Crystal, Symmetry, System, Theory, Remark, Result, experimental value
CoCu3, #63, -, GGA-PBEsol, -, V/N 11.1 Å³ per atom, -
ScAlO3, R3c, "Ge substituting for Al, 1 in 8", r²SCAN, -, a-axis length 5.109 Å; lattice parameter c 13.32 Å; mean dopant-site bond length (CN = 6) 2.054 Å; volume change per atom 2.734 %, -
In4AlP3Sb2, #8, -, HSE, -, "calculated direct gap Eg,dir 0.601 eV", -
hexagonal GeSb4Te7, P-3m1, "Ti substituting for Sb (site 1 of 2), 25% Ti", HSEsol, "doubtful: the step to a band edge, which was taken from another method's bands, may not hold here", calculated widest gap in the density of states around EF 0.328 eV; calculated energy gap between occupied and unoccupied states 0.328 eV, "GeSb4Te7 (amorphous): optical gap = 0.5 eV (film, optical transmission)"
layered α-lithium aluminate (11-20), -, 5.6 Å film, GGA-PBEsol, -, "calculated direct gap Eg,dir 3.500 eV", -
SiO2, Cm, "neutral O vacancy (site 8 of 14), 36-atom cell, O-rich", PBE+D3(BJ), doubtful: it includes the strain energy of another functional's geometry, formation energy 4.90 eV, -
Sn5S7Se3, #8, "2D slab, 1 layer", optB88-vdW, doubtful, electron affinity 5.62 eV, -
PtCu (10-11), #166, 6.9 Å film, LDA, -, work function Φ 5.64 eV, -
Ge2Si3C3Sn2, #156, "arsenic-on-tin substitution (3-fold site), 1 in 6", PET-OMat-S (machine-learned potential), -, substitution energy E_sub 1.20 eV, -
Nb3W3C5, Cm, -, PET-MAD-S 1.6 (machine-learned potential), -, heat of formation -0.31 eV/atom, -
Sn3SiS8, -, "neutral missing sulfur atom (site 3 of 3) in a sheet, 24-atom cell, from the pure elements", GGA-PBEsol, -, formation energy 1.65 eV, -
CaF2-type cobalt disilicide (111), -, 6.1 Å film, GGA-PBE, -, electronic density of states near the Fermi level (within about 0.2 eV) 0.553 states/eV per atom, -
CdZnSeTe (11-20), #160, 4.3 Å film, r²SCAN, -, ⟨dNN⟩ 2.485 Å; vertical distance between the film's topmost and bottommost nuclei 2.634 Å; shortest nearest-neighbor distance 2.395 Å, -
NbWN2I2, #8, "2D slab, 2 layers", LDA, -, cleaving energy 0.48 J/m2, -
wurtzite CdTe, P63mc, "(10-10) surface, 11.9 Å film", HSE06@PBE, -, IP 5.67 eV, CdTe (F-43m): ionisation energy = 5.72 eV
Fe3Ni2, C2/m, "(001) surface, 16.5 Å film", GGA-PBE, -, E_surf 2.29 J/m2, -
calcium metavanadate (110), #12, 13.7 Å film, GGA-PBE, -, IP 7.34 eV, -
Sc2BC2, #139, "titanium-on-scandium substitution, 1 in 10", r²SCAN, -, electronic density of states near the Fermi level (within about 0.4 eV) 0.328 states/eV per atom, -
InGa2P3 (110), #36, 11.6 Å film, r²SCAN, -, E_surf 0.71 J/m2, -
AgGaOS, Pmm2, -, vdW-DF-cx, -, Hill shear modulus 15.28 GPa; VRH-averaged elastic modulus E 43.31 GPa, -
rock-salt HfC, Fm-3m, "(110) surface, 11.5 Å film", GGA-PBE, -, work function Φ 3.69 eV, HfC (Fm-3m): work function = 3.4 eV
B1 yttrium nitride (110), -, 15.6 Å film, GGA-PBE, -, ⟨dNN⟩ 2.350 Å; vertical distance between the film's topmost and bottommost nuclei 13.65 Å; shortest nearest-neighbor distance 2.268 Å, -
Ca6SiGeO2, #44, -, GGA-PBEsol, doubtful: the gap is so narrow that the bands may be crossed or inverted, calculated bandgap energy 0.03 eV, "Ca6SiGeO2 (alloy, Pnma): band gap = 0.84 eV (diffuse reflectance)"
Pt3Se4S2, #146, "2D slab, 1 layer", optB88-vdW, -, "calculated direct gap Eg,dir 1.597 eV", -
Mo4S3Te5, Pm, "Br substituting for S (site 1 of 3), 1 in 6", r2SCAN+rVV10, -, calculated widest gap in the density of states around EF 0.465 eV; calculated energy gap between occupied and unoccupied states 0.000 eV, -
cubic gallium nitride, -, "neutral interstitial hydrogen, 32-atom cell, Ga-rich", AM05, doubtful: it includes the strain energy of another functional's geometry, formation energy 2.87 eV, -
Ge2SSe, #26, "2D slab, 1 layer", HSE06@PBE, -, calculated bandgap energy 1.71 eV, "bulk Ge2SSe (alloy, Pnma): band gap = 1.28 eV (optical absorption)"
MgZnSe2, #123, "chlorine-on-selenium substitution (next to 4 Mg and 2 Zn), 1 in 16", GGA-PBEsol, -, electronic density of states near the Fermi level (within about 0.4 eV) 0.054 states/eV per atom, -
WMo3S8, #187, "bromine-on-sulfur substitution (site 4 of 4), 1 in 24", r²SCAN, doubtful: it includes the strain energy of another functional's geometry, substitution energy E_sub 2.02 eV, -
SnSb2Se2Te2, #160, "2D slab, 2 layers", rVV10, doubtful, work function Φ 4.28 eV, -
fcc cobalt, -, "substitutional iridium dopant, 1 in 27", GGA-PBEsol, -, substitution energy E_sub 0.27 eV, -
PbFCl-type SrFBr (100), -, 4.2 Å film, GGA-PBEsol, -, IP 7.06 eV, -